{"formula": "SrGaH5", "sg": "Pnma", "xc": "r2SCAN meta-GGA", "remark": "without LO-TO splitting", "highest Γ-point phonon frequency [1/cm]": 1930}
{"formula": "ordered AlSb0.5As0.5", "sg": "P-4m2", "case": "Al 2p3/2", "xc": "HSE06 hybrid DFT", "binding energy relative to the valence band maximum [eV]": 72.94}
{"formula": "La4Cu4O4Se3S", "sg": "P4mm", "xc": "r2SCAN meta-GGA", "phonon free energy F_ph(50 K) [meV per atom]": 35, "phonon free energy F_ph(100 K) [meV per atom]": 30, "phonon free energy F_ph(200 K) [meV per atom]": 10, "phonon free energy F_ph(298 K) [meV per atom]": -20, "phonon free energy F_ph(600 K) [meV per atom]": -155, "phonon free energy F_ph(1000 K) [meV per atom]": -392}
{"formula": "Ag3Hf2F14", "sg": "P-1", "xc": "r2SCAN meta-GGA", "root-mean-square displacement of silver atoms along a at 298 K [Å]": 0.121, "b-axis RMS displacement of Ag at 298 K [Å]": 0.106, "u_rms of Ag along c at 298 K [Å]": 0.112, "root-mean-square displacement of hafnium atoms along a at 298 K [Å]": 0.110, "b-axis RMS displacement of Hf at 298 K [Å]": 0.097, "u_rms of Hf along c at 298 K [Å]": 0.089}
{"formula": "WMoSe4", "sg": "Cmm2", "xc": "r2SCAN meta-GGA", "Kurtz–Perry effective second-harmonic generation coefficient d_KP [pm/V]": 6.89, "maximum SHG coefficient d for parallel pump and harmonic polarizations [pm/V]": 11.0, "Miller coefficient [pm/V]": 0.005}
{"formula": "Co(H3PO4)2(H2PO4)2", "sg": "P-1", "xc": "r2SCAN+U+rVV10 and HSE06", "highest polar LO phonon frequency [1/cm]": 3485}
{"formula": "MgCr2O4", "sg": "Cmcm", "xc": "r2SCAN+U", "energy above hull (E_hull) [meV per atom]": 97, "ρ [g cm⁻³]": 4.87, "experiment": "MgCr2O4 (spinel, Fd-3m): density 4.41 g/cm³ (X-ray density)"}
{"formula": "NaHgPO4", "sg": "Cmcm", "case": "free carriers (electrons)", "xc": "r2SCAN with spin–orbit coupling", "max. power factor/τ (T = 300 K) [×10¹⁰ W/(m K² s)]": 3.3, "max. power factor/τ (T = 600 K) [×10¹⁰ W/(m K² s)]": 9.0, "max. power factor/τ (T = 900 K) [×10¹⁰ W/(m K² s)]": 16}
{"formula": "Sr3WO6", "sg": "P2_1/c", "case": "free carriers (electrons)", "xc": "HSE06 with spin–orbit coupling", "max. power factor/τ (T = 300 K) [×10¹⁰ W/(m K² s)]": 9.0, "max. power factor/τ (T = 600 K) [×10¹⁰ W/(m K² s)]": 23, "max. power factor/τ (T = 900 K) [×10¹⁰ W/(m K² s)]": 31}
{"formula": "tetrarooseveltite (BiAsO4)", "xc": "r2SCAN meta-GGA", "phonon free energy F_ph(50 K) [meV per atom]": 66, "phonon free energy F_ph(100 K) [meV per atom]": 64, "phonon free energy F_ph(200 K) [meV per atom]": 52, "phonon free energy F_ph(298 K) [meV per atom]": 33, "phonon free energy F_ph(600 K) [meV per atom]": -61, "phonon free energy F_ph(1000 K) [meV per atom]": -242}
{"formula": "Bi2Ge2Se5", "sg": "P-3m1", "xc": "r2SCAN+rVV10", "remark": "has imaginary modes", "lowest phonon frequency ω_min (imaginary shown as negative) [1/cm]": -67, "phonon cutoff frequency [1/cm]": 190}
{"formula": "Cd2(SO4)(OH)2", "sg": "C2/c", "case": "holes", "xc": "HSE06 with spin–orbit coupling", "Seebeck coefficient at 900 K and a carrier concentration of 1e+18 cm⁻³ [uV/K]": 773, "Seebeck coefficient at 900 K and a carrier concentration of 1e+19 cm⁻³ [uV/K]": 574, "Seebeck coefficient at 900 K and a carrier concentration of 1e+20 cm⁻³ [uV/K]": 377, "Seebeck coefficient at 900 K and a carrier concentration of 1e+21 cm⁻³ [uV/K]": 187}
{"formula": "AuCrTe4", "sg": "P2/m", "xc": "r2SCAN+rVV10", "root-mean-square displacement of tellurium atoms along a at 298 K [Å]": 0.105, "b-axis RMS displacement of Te at 298 K [Å]": 0.096, "u_rms of Te along c at 298 K [Å]": 0.107}
{"formula": "CsIO3", "sg": "R3m", "case": "at a temperature of 300 K", "xc": "r2SCAN meta-GGA", "median mean free path of heat-carrying phonons [nm]": 8.7, "median v_g (heat carriers) [km s⁻¹]": 1.6, "median τ of heat-carrying phonons [ps]": 4.3}
{"formula": "InAlN2", "sg": "Pna21", "xc": "r2SCAN meta-GGA", "dω/dP of the highest-frequency phonon [cm-1/GPa]": 5.5, "Gruneisen parameter of the highest phonon mode": 1.31, "minimum phonon Gruneisen parameter with a low-frequency cutoff of 50 cm-1": -0.4, "K [GPa]": 174}
{"formula": "wolframite InTaO4", "sg": "P2/c", "xc": "r2SCAN meta-GGA", "dω/dP of the highest-frequency phonon [cm-1/GPa]": 4.8, "Gruneisen parameter of the highest phonon mode": 1.11, "minimum phonon Gruneisen parameter with a low-frequency cutoff of 50 cm-1": -1.62, "K [GPa]": 190, "experiment": "bulk modulus 179 GPa (powder, X-ray diffraction under pressure)"}
{"formula": "CaMoO4", "sg": "C2/m", "case": "Ca 2p3/2", "xc": "HSE06 hybrid DFT", "binding energy relative to the valence band maximum [eV]": 342.48}
{"formula": "Ac2NiO4", "sg": "I4/mmm", "xc": "r2SCAN+U", "mean vibrational wavenumber of the Ni sublattice [1/cm]": 241, "mean vibrational wavenumber of the Ac sublattice [1/cm]": 102, "mean vibrational wavenumber of the O sublattice [1/cm]": 336}
{"formula": "CuBeGaSe3", "sg": "Cm", "xc": "r2SCAN with spin–orbit coupling", "remark": "The undoped crystal's own electrons and holes change the coefficient by 10 μV/K or more up to 10¹⁸ per cm³ at 900 K, and the second set's often at heavier doping and lower temperature too. Those values hang on the gap, and on giving electrons and holes the same relaxation time. r2SCAN usually makes a gap too narrow. HSE06 gives these bands a gap of 1.78 eV", "thermopower S (undoped, T = 600 K) [uV/K]": -495, "thermopower S (undoped, T = 900 K) [uV/K]": -341}
{"formula": "Cs2Cu2TiSe4", "sg": "P4_2/mcm", "xc": "r2SCAN+rVV10", "phonon cutoff frequency [1/cm]": 358, "maximum longitudinal phonon frequency at the Gamma point [1/cm]": 358, "average phonon wavenumber [1/cm]": 137, "Debye characteristic temperature from the first moment of the phonon spectrum [K]": 262, "largest gap in the phonon spectrum [1/cm]": 107, "ZPE [meV per atom]": 25.4}
{"formula": "alpha-PdBi2", "sg": "C2/m", "xc": "r2SCAN meta-GGA", "temperature coefficient of resistance (TCR) at 300 K [% per K]": 0.34, "ρ(77 K) [μΩ·cm]": 6.7, "resistivity of a 8 nm nanowire along the most favorable of the three axes at 300 K [μΩ·cm]": 41, "current-weighted electron mean free path at 300 K [nm]": 6.3, "τ_Drude (300 K) [fs]": 7.2, "electronic thermal conductivity from the Wiedemann–Franz law at 300 K [W/(m K)]": 25}
{"formula": "Ag2MnSnSe4", "sg": "Pmn2_1", "case": "at a temperature of 300 K", "xc": "r2SCAN+rVV10", "phonon frequency at 50% of cumulative κ_lat (grain size 100 nm) [1/cm]": 34, "phonon frequency at 90% of cumulative κ_lat (grain size 100 nm) [1/cm]": 88}
{"formula": "In5As3S3", "sg": "Pmm2", "xc": "r2SCAN+rVV10", "E_f [eV per atom]": -0.49}
{"formula": "GdBiO4", "sg": "C2/c", "xc": "r2SCAN meta-GGA", "rms atomic displacement of gadolinium per Cartesian direction at 298 K [Å]": 0.067, "rms atomic displacement of bismuth per Cartesian direction at 298 K [Å]": 0.064, "rms atomic displacement of oxygen per Cartesian direction at 298 K [Å]": 0.085}